{"compound": "AlAs", "space_group": "F-43m, #216", "system": "in tension along [110], other stresses relaxed", "method": "DFT-r2SCAN", "remark": "on a coarse k-mesh that may miss the band edges", "band gap (at r2SCAN's highest stress) [eV]": 0.00}
{"compound": "Al₂O₃", "space_group": "R-3c, #167", "system": "corundum-type structure, in tension along [10-10], other stresses relaxed", "method": "DFT-r2SCAN", "remark": "on a k-mesh that may miss the band edges", "computed band gap (at 0% tensile strain) [eV]": 7.19, "computed band gap (at 1% tensile strain) [eV]": 7.07, "computed band gap (at 2.5% tensile strain) [eV]": 6.89, "computed band gap (at 5% tensile strain) [eV]": 6.58, "computed band gap (at 7.5% tensile strain) [eV]": 6.26, "computed band gap (at 8.8% tensile strain) [eV]": 6.11}
{"compound": "GaAs", "space_group": "F-43m", "system": "under a constant hydrostatic pressure of 4 GPa, in tension along [111], other stresses relaxed, stress and strain counted from the hydrostatic state", "method": "DFT-r2SCAN", "remark": "on a coarse k-mesh that may miss the band edges", "band gap (at r2SCAN's highest stress) [eV]": 0.00}
{"compound": "free-standing monolayer phosphorene", "method": "DFT-HSE06", "computed band gap [eV]": 1.60}
{"compound": "InP", "space_group": "F-43m, #216", "system": "in compression along [111], other stresses relaxed", "method": "DFT-r2SCAN", "remark": "on a k-mesh that may miss the band edges", "computed band gap (at 10% compressive strain) [eV]": 0.36, "computed band gap (at 12% compressive strain) [eV]": 0.12, "computed band gap (at 14% compressive strain) [eV]": 0.00, "computed band gap (at 16% compressive strain) [eV]": 0.00, "computed band gap (at 18% compressive strain) [eV]": 0.00, "computed band gap (at 20% compressive strain) [eV]": 0.00}
{"compound": "Σ15 (5-12)[11-2] symmetric tilt grain boundary in diamond-cubic Si", "method": "DFT-PBEsol", "remark": "from thin grains and few k-points, so it can be tenths of an eV off; may depend on the cell's size", "computed band gap [eV]": 0.77}
{"compound": "Si3N4", "space_group": "P63/m", "system": "β-Si3N4-type structure, in biaxial tension in (10-10), equal strains in the plane, free along its normal", "method": "DFT-r2SCAN", "remark": "on a coarse k-mesh that may miss the band edges", "band gap (at r2SCAN's highest stress) [eV]": 2.15}
{"compound": "SiO2", "space_group": "P3121", "system": "α-quartz structure, in biaxial tension in (11-20), equal strains in the plane, free along its normal", "method": "DFT-r2SCAN", "remark": "on a k-mesh that may miss the band edges; past the peak, where the crystal may have given way; past the first instability in r2SCAN", "computed band gap (at 27% biaxial strain) [eV]": 1.84}
{"compound": "AlN", "space_group": "P6₃mc, #186", "system": "ordered alloy with Zn on 1 of 8 Al sites, wurtzite structure, neutral Al7ZnN8 cell of symmetry P3m1, in shear on (10-10) along [-12-10], other stresses relaxed", "method": "HSE06 on r²SCAN geometries", "remark": "on a coarse k-mesh that may miss the band edges", "band gap (from the highest filled to the lowest empty level, so zero if the guest adds carriers, at r2SCAN's highest stress) [eV]": 0.00}
{"compound": "MgO", "space_group": "Fm-3m, #225", "system": "in shear on (111) along [-1-12], other stresses relaxed", "method": "DFT-r2SCAN", "remark": "past the first instability in r2SCAN; on a coarse k-mesh that may miss the band edges", "band gap (at r2SCAN's highest stress) [eV]": 4.29}
{"compound": "the Σ17 (410)[001] symmetric tilt grain boundary in diamond-cubic C", "method": "DFT-PBEsol", "remark": "from thin grains and few k-points, so it can be tenths of an eV off", "computed band gap [eV]": 3.62}
{"compound": "GaN", "space_group": "P6₃mc, #186", "system": "ordered alloy with Sc on 1 of 2 Ga sites, wurtzite structure, neutral GaScN2 cell of symmetry P3m1, Sc fills whole (0001) planes, in tension along [0001], other stresses relaxed", "method": "DFT-r2SCAN", "remark": "on a k-mesh that may miss the band edges", "computed band gap (from the highest filled to the lowest empty level, so zero if the guest adds carriers, at 12.5% tensile strain) [eV]": 2.24, "computed band gap (from the highest filled to the lowest empty level, so zero if the guest adds carriers, at 15% tensile strain) [eV]": 2.11, "computed band gap (from the highest filled to the lowest empty level, so zero if the guest adds carriers, at 17.5% tensile strain) [eV]": 1.98, "computed band gap (from the highest filled to the lowest empty level, so zero if the guest adds carriers, at 18.9% tensile strain) [eV]": 1.93, "computed band gap (from the highest filled to the lowest empty level, so zero if the guest adds carriers, at 20% tensile strain) [eV]": 1.88, "computed band gap (from the highest filled to the lowest empty level, so zero if the guest adds carriers, at 21.2% tensile strain) [eV]": 1.85}
{"compound": "the (-201) twin boundary in monoclinic HfO2", "method": "DFT-HSE06", "remark": "from thin grains and few k-points, so it can be tenths of an eV off; the two grains' band edges are offset, which narrows the gap", "computed band gap [eV]": 5.63, "highest occupied level relative to the bulk valence band maximum [eV]": 0.02, "lowest empty level relative to the bulk conduction band minimum [eV]": -0.01}
{"compound": "SiC", "space_group": "F-43m, #216", "system": "cleavage on the (110) plane, cut between atomic planes 1.54 Å apart, with Si and C outermost on both sides", "method": "DFT-r2SCAN", "remark": "on a k-mesh that may miss the band edges", "computed band gap (at a rigid opening of 0.15 Å) [eV]": 1.66, "computed band gap (at a rigid opening of 0.3 Å) [eV]": 1.59, "computed band gap (at a rigid opening of 0.45 Å) [eV]": 1.53, "computed band gap (at a rigid opening of 0.6 Å) [eV]": 1.47, "computed band gap (at a rigid opening of 0.8 Å) [eV]": 1.36, "computed band gap (at a rigid opening of 1.05 Å) [eV]": 1.18}
{"compound": "NbP", "space_group": "I4₁md, #109", "system": "free-standing 0.49 nm diameter [100] nanowire, 4 atoms per repeat, as Nb2P2", "measured": "undoped NbP (non-centrosymmetric tetragonal, I41md): band gap = 0 eV (metallic, no gap)", "method": "PBEsol + non-self-consistent spin-orbit coupling on rescaled r²SCAN geometries", "computed band gap [eV]": 0.11}
{"compound": "Σ11 (113)[1-10] symmetric tilt grain boundary in diamond-cubic Ge", "method": "DFT-HSE06", "remark": "from thin grains and few k-points, so it can be tenths of an eV off", "computed band gap [eV]": 0.76, "highest occupied level relative to the bulk valence band maximum [eV]": -0.14, "lowest empty level relative to the bulk conduction band minimum [eV]": -0.09}